compound & symmetry & system & experimental value & method & remark & result \\
\hline
tetragonal PtTi & P4/mmm & - & - & HSE06 hybrid DFT & - & computed band gap 0.00 eV \\
monoclinic BeCuGaSe$_{3}$ & Cc & -1% biaxial strain parallel to (001) & - & GGA-PBEsol & - & computed lowest direct band-gap energy E$_{dir}$ 1.021 eV \\
orthorhombic CaCdCu$_{4}$O$_{6}$ & Pmm2 & +1% biaxial strain parallel to (001) & - & r2SCAN meta-GGA & - & reflectance R at λ = 589 nm 18.81 %; index of refraction n for 589 nm light 1.906; optical extinction coefficient at a wavelength of 589 nm 0.973; index of refraction n for 193 nm light 1.805; optical extinction coefficient at a wavelength of 193 nm 0.912 \\
tetragonal zirconium orthogermanate & I$\bar{4}$m2 & - & - & rigid-ion Morse (force field) & doubtful: it relaxed to a cell whose proportions differ from the given one's by over 8% & lowest zone-center optical phonon frequency (negative if imaginary) 162.8 cm⁻¹ \\
tetragonal Tl$_{2}$VSCl$_{5}$ & I4mm & lattice parameters set to Tl$_{2}$TaSCl$_{5}$ values & - & HSE06 hybrid DFT & - & mean NN distance 2.508 Å; average nearest-neighbor distance at the 6-coordinate V site 2.302 Å \\
HP1-silicon(IV) sulfide & - & uniaxial strain ∥ [001]: -3.6% & unstrained SiS2 (I-42d): volume = 21.34 Å³/atom (diffraction) & MACE-MPA-0+D3(BJ) (machine-learned potential) & - & mean atomic volume 22.9 Å^3/atom \\
orthorhombic W$_{2}$RuCo$_{5}$ & Amm2 & uniaxial strain ∥ [010]: -1.5% & - & r2SCAN meta-GGA & - & mean atomic volume 11.7 Å^3/atom \\
orthorhombic K$_{4}$Au$_{2}$PBi & Amm2 & uniaxial strain ∥ [100]: -1% & - & LAK & - & electron band mass 0.39 mₑ \\
orthorhombic MnFe$_{8}$Ni$_{3}$ & Pmmm & - & - & PBEsol+SOC & - & total magnetic moment per atom 2.17 μB/atom \\
SnZn2F6 & P-62m & - & - & r2SCAN meta-GGA & doubtful & reciprocal of the direction-averaged inverse hole effective mass 2.347 mₑ \\
palmierite-type Ba$_{3}$Nb$_{2}$O$_{8}$ & - & - & - & rSCAN & - & electron band mass 0.45 mₑ \\
monoclinic tellurium & P2$_{1}$ & - & Te (P3221): volume = 33.77 Å³/atom (diffraction) & MACE-MPA-0+D3(BJ) (machine-learned potential) & - & mean atomic volume 35.9 Å^3/atom \\
triclinic HfGe$_{3}$O$_{8}$ & P$\bar{1}$ & P$\bar{1}$ site ordering, fraction of unlike pairs = 41% & - & r2SCAN meta-GGA & - & energy relative to the P2 ordering -0.652 meV/atom \\
cubic CrBiO$_{3}$ & Pm$\bar{3}$m & - & CrBiO3 (monoclinic distorted perovskite, C2/c): ordered moment = 2.55 μB (powder, for Cr, neutron diffraction) & DFT-LDA & not the ground state & DOS within ~0.2 eV of E$_{F}$ 0.244 states/eV per atom; spin polarization around the Fermi energy 59.10 %; largest on-site spin moment 2.447 Bohr magnetons \\
Sc2CrNi9 & P4/mmm & - & - & GGA-PBEsol & - & total magnetic moment per atom 0.07 μB/atom \\
monoclinic Ti$_{4}$Co$_{2}$AgIn$_{4}$ & P2/m & -2.4% biaxial strain parallel to (001) & - & r2SCAN meta-GGA & - & distance from Ti to its farthest first-shell neighbor 2.506 Å; out-of-plane strain normal to (001) 1.972 % \\
tetragonal AuCuPS$_{4}$ & I$\bar{4}$ & - & - & PET-OMat-S (machine-learned potential) & without LO-TO splitting & highest-frequency Γ mode without LO–TO splitting 486 cm⁻¹ \\
tetragonal Fe$_{5}$Pt$_{3}$ & P4/mmm & - & - & EAM (force field) & - & mean atomic volume 12.3 Å^3/atom \\
rhombohedral MoFeCo$_{4}$Al$_{2}$ & R$\bar{3}$m & - & - & MACE-MPA-0 (machine-learned potential) & without LO-TO splitting & highest-frequency Γ mode without LO–TO splitting 315 cm⁻¹ \\
trigonal VPt$_{2}$S$_{6}$ & P$\bar{3}$m1 & at 4 GPa & - & HSE12s & - & computed band gap 0.00 eV \\
BiPb2NbO6 & Amm2 & - & - & r2SCAN meta-GGA & - & calculated density 7.940 g/cc; mean NN distance 2.068 Å; a 8.044 Å; lattice parameter b 6.403 Å; lattice parameter c 6.596 Å; average nearest-neighbor distance at the 6-coordinate Bi site 2.339 Å \\
monoclinic Hf$_{3}$CdHg$_{2}$Ga$_{6}$ & C2/m & at 12 GPa & - & GGA-PBEsol & - & DOS within ~0.4 eV of E$_{F}$ 0.290 states/eV per atom \\
tetragonal Nb$_{8}$Cu & I4/mmm & - & - & r2SCAN meta-GGA & - & calculated density 8.567 g/cc; mean NN distance 2.796 Å; a 9.618 Å; lattice parameter c 3.381 Å; average nearest-neighbor distance at the 8-coordinate Cu site 2.789 Å \\
2H-copper(I) gallium oxide & P6$_{3}$/mmc & - & CuGaO2 (phase not stated): optical gap = 3.6 eV (direct absorption edge, at F and L points) & GGA-PBEsol & - & computed band gap 0.95 eV \\